* W2GeSi3 (Aem2): SCAN N(E) within ~0.4 eV of EF 0.111 states/eV per atom
* cubic molybdenum (Im-3m, #229), at 6 GPa: spline MEAM (force field) cell volume per atom 15.5 Å3/atom; vs measured: Mo (Im-3m) at ambient pressure: volume 15.59 Å³/atom (diffraction)
* rocksalt zinc monoxide: rigid-ion Morse (force field) bulk modulus B0 191 GPa; vs measured: bulk modulus 202.5 GPa (powder, 300 K, high-pressure X-ray diffraction)
* orthorhombic PbSnSbCl (Amm2, #38): SCAN N(E) within ~0.2 eV of EF 0.333 states/eV per atom, Fermi velocity averaged over the Fermi surface 6.867 10⁵ m/s